## rhombohedral BNbC2 in R3m, rhombohedral
r2SCAN results
density of states within about 0.2 eV of the Fermi energy: 0.075 states/eV per atom

## FeB in Pnma, -1.2% uniaxial strain along [010]
PBEsol results
density of states within about 0.2 eV of the Fermi energy: 0.773 states/eV per atom
spin polarisation in the vicinity of the Fermi level: -76.51 %
maximum atom-resolved spin moment: 1.173 μB
E_strained − E_unstrained: 0.873 meV per atom
tension-positive uniaxial stress: -2.994 GPa
measured: unstrained FeB (Pnma): ordered moment 1.1 μB (for Fe, 4 K, magnetisation)

## trigonal ZrSi3C2Ge2 in P3m1, trigonal, pressure: 15 GPa
LDA results
density of states within about 0.2 eV of the Fermi energy: 0.307 states/eV per atom

## rhombohedral TiNbCN in R3m, rhombohedral
r2SCAN results
density of states within about 0.2 eV of the Fermi energy: 0.326 states/eV per atom
Fermi-surface average of vF: 6.573 10⁵ m/s

## hexagonal MoReSe4 in P-6m2, hexagonal
optB88-vdW results
density of states within about 0.2 eV of the Fermi energy: 0.589 states/eV per atom

## tetragonal Bi2Pd
PBEsol results
density of states within about 0.2 eV of the Fermi energy: 0.398 states/eV per atom
Fermi-surface average of vF: 9.000 10⁵ m/s

## In4CN3 in Pm-3m
PBE results
density of states within about 0.2 eV of the Fermi energy: 0.334 states/eV per atom

## tetragonal KCu4S3 in P4/mmm, tetragonal
PBEsol results
density of states within about 0.2 eV of the Fermi energy: 0.428 states/eV per atom

## monoclinic RuPtInSb in Cm, monoclinic
PBEsol results
density of states within about 0.2 eV of the Fermi energy: 0.470 states/eV per atom

## tetragonal BiSe3 in P4/mmm, tetragonal, lattice fixed to that of AuSe3
PBE results
density of states within about 0.2 eV of the Fermi energy: 0.488 states/eV per atom

## cubic K2PbCuCl6 in Fm-3m, cubic
PBEsol results
remark: doubtful
density of states within about 0.2 eV of the Fermi energy: 0.166 states/eV per atom

## tetragonal iridium oxide in P4_2/mnm, tetragonal, pressure: 4 GPa
r2SCAN results
density of states within about 0.2 eV of the Fermi energy: 0.462 states/eV per atom

## monoclinic In2V2O3S3 in C2, monoclinic, (001) in-plane biaxial strain of +1.6%
PBE results
density of states within about 0.2 eV of the Fermi energy: 0.418 states/eV per atom
spin polarisation in the vicinity of the Fermi level: 86.73 %
maximum atom-resolved spin moment: 1.397 μB
E_strained − E_unstrained: 4.107 meV per atom
half-trace of the in-plane stress tensor (compression negative): 2.356 GPa

## monoclinic tricobalt tetraselenide in C2/m, monoclinic
PBE results
density of states within about 0.2 eV of the Fermi energy: 0.744 states/eV per atom
maximum atom-resolved spin moment: 0.031 μB
spin polarisation in the vicinity of the Fermi level: -8.26 %

## L10 NiCu, ε_[110] = +0.5%, uniaxial
PBEsol results
remark: doubtful
density of states within about 0.2 eV of the Fermi energy: 1.147 states/eV per atom

## trigonal ordered In0.5Ga0.5As0.5Sb0.5 in P3m1, trigonal, lattice fixed to that of InGaPSb
LAK results
density of states within about 0.2 eV of the Fermi energy: 0.031 states/eV per atom

## trigonal TaMoN2 in P-3m1, trigonal, lattice fixed to that of VMoN2
PBEsol results
density of states within about 0.2 eV of the Fermi energy: 0.333 states/eV per atom
Fermi-surface average of vF: 6.972 10⁵ m/s

## hexagonal Ti3Ir3GeSi2 in P-62m, hexagonal, pressure: 12 GPa
PW91 results
density of states within about 0.2 eV of the Fermi energy: 0.661 states/eV per atom

## RuPt2NiSi4 in Pm
WC results
density of states within about 0.2 eV of the Fermi energy: 0.354 states/eV per atom
spin polarisation in the vicinity of the Fermi level: -0.29 %
maximum atom-resolved spin moment: 0.191 μB

## trigonal SnZrMoSe6 in P3m1, trigonal
rSCAN results
density of states within about 0.2 eV of the Fermi energy: 0.232 states/eV per atom

## cubic MgPd in Pm-3m, cubic, lattice fixed to that of MgAu
BLYP results
density of states within about 0.2 eV of the Fermi energy: 0.447 states/eV per atom
Fermi-surface average of vF: 8.700 10⁵ m/s

## trigonal Ge2Ga2S5 in P-3m1, trigonal
MS2 results
density of states within about 0.2 eV of the Fermi energy: 0.075 states/eV per atom

## monoclinic Pd3NiGe2Si2 in Pm, monoclinic, (001) in-plane biaxial strain of +2%
PBE results
density of states within about 0.2 eV of the Fermi energy: 0.250 states/eV per atom
E_strained − E_unstrained: 6.951 meV per atom
half-trace of the in-plane stress tensor (compression negative): 3.440 GPa

## orthorhombic W2Co in Fmmm, orthorhombic, lattice fixed to that of Fe2Co
optB86b-vdW results
density of states within about 0.2 eV of the Fermi energy: 0.733 states/eV per atom
Fermi-surface average of vF: 4.789 10⁵ m/s

## tetragonal tungsten diarsenide in I4/mmm, tetragonal
r2SCAN+rVV10 results
density of states within about 0.2 eV of the Fermi energy: 0.675 states/eV per atom
Fermi-surface average of vF: 5.316 10⁵ m/s

## orthorhombic ZrTaSi2 in Pmc2_1, orthorhombic
PBE results
density of states within about 0.2 eV of the Fermi energy: 0.439 states/eV per atom

## Pt2SiGe in Pmc21
PBE results
density of states within about 0.2 eV of the Fermi energy: 0.246 states/eV per atom

## tetragonal Mg2Co3Pt3C2 in P-4m2, tetragonal
r2SCAN results
density of states within about 0.2 eV of the Fermi energy: 0.313 states/eV per atom
spin polarisation in the vicinity of the Fermi level: -27.31 %
maximum atom-resolved spin moment: 1.712 μB

## orthorhombic SnSi2CGe2 in Imm2, orthorhombic, +2% (001) biaxial strain, out-of-plane dimension fixed
LDA results
remark: doubtful: the k-mesh, or the interpolation on it, may be too coarse
density of states within about 0.2 eV of the Fermi energy: 0.216 states/eV per atom

## TiReS4, 2D slab
PBE results
density of states within about 0.2 eV of the Fermi energy: 0.312 states/eV per atom

## NbN in Fm-3m
PBE results
density of states within about 0.2 eV of the Fermi energy: 0.456 states/eV per atom
Fermi-surface average of vF: 8.639 10⁵ m/s
Voigt–Reuss–Hill shear modulus: 124.2 GPa
polycrystalline Young's modulus (Hill): 328.7 GPa
elastic constant C11: 645.1 GPa
elastic constant C12: 141.6 GPa
measured: shear modulus 165 GPa (Voigt average of elastic constants measured by neutron scattering), Young's modulus 400 GPa (sound velocity), C11 608 GPa (295 K, neutron scattering), C12 134 GPa (295 K, neutron scattering)

## GeSi3C4 in R3m, at 20 GPa
PBEsol results
remark: doubtful: the k-mesh, or the interpolation on it, may be too coarse
density of states within about 0.2 eV of the Fermi energy: 0.109 states/eV per atom